DFT results

BaMnGa₄O₈ (Imm2, orthorhombic) by PBE+U => maximum local spin moment 4.660 μB
CuMnO₂ (P1̄, triclinic), under 1.5 GPa pressure by PBE => maximum local spin moment 3.537 μB [measured: CuMnO2 (triclinic low-temperature crednerite (C-1 setting), P-1) at ambient pressure: ordered moment = 3.03 μB (for Mn, 4 K, neutron powder diffraction)]
RbMnHfF₇ (Cmcm, orthorhombic) by PBE+U => maximum local spin moment 4.700 μB
SrMnO₃ (strontium manganite) (Pm3̄m, cubic) by LDA (VWN) (remark: not the ground state) => maximum local spin moment 2.460 μB [measured: ordered moment = 2.6 μB (cubic perovskite, for Mn)]
Lu₂FeGa₃ (P6₃/mmc, hexagonal) by PBE => maximum local spin moment 1.900 μB
La₂NiAlO₆ (P4/mmm, tetragonal) by revPBE (remark: doubtful) => maximum local spin moment 0.341 μB
Mn₃P₂O₁₀ (P2₁/c, monoclinic) by PBE+U => maximum local spin moment 3.970 μB
Sr₃MnGe₅O₁₄ (P321, trigonal) by r2SCAN => maximum local spin moment 4.530 μB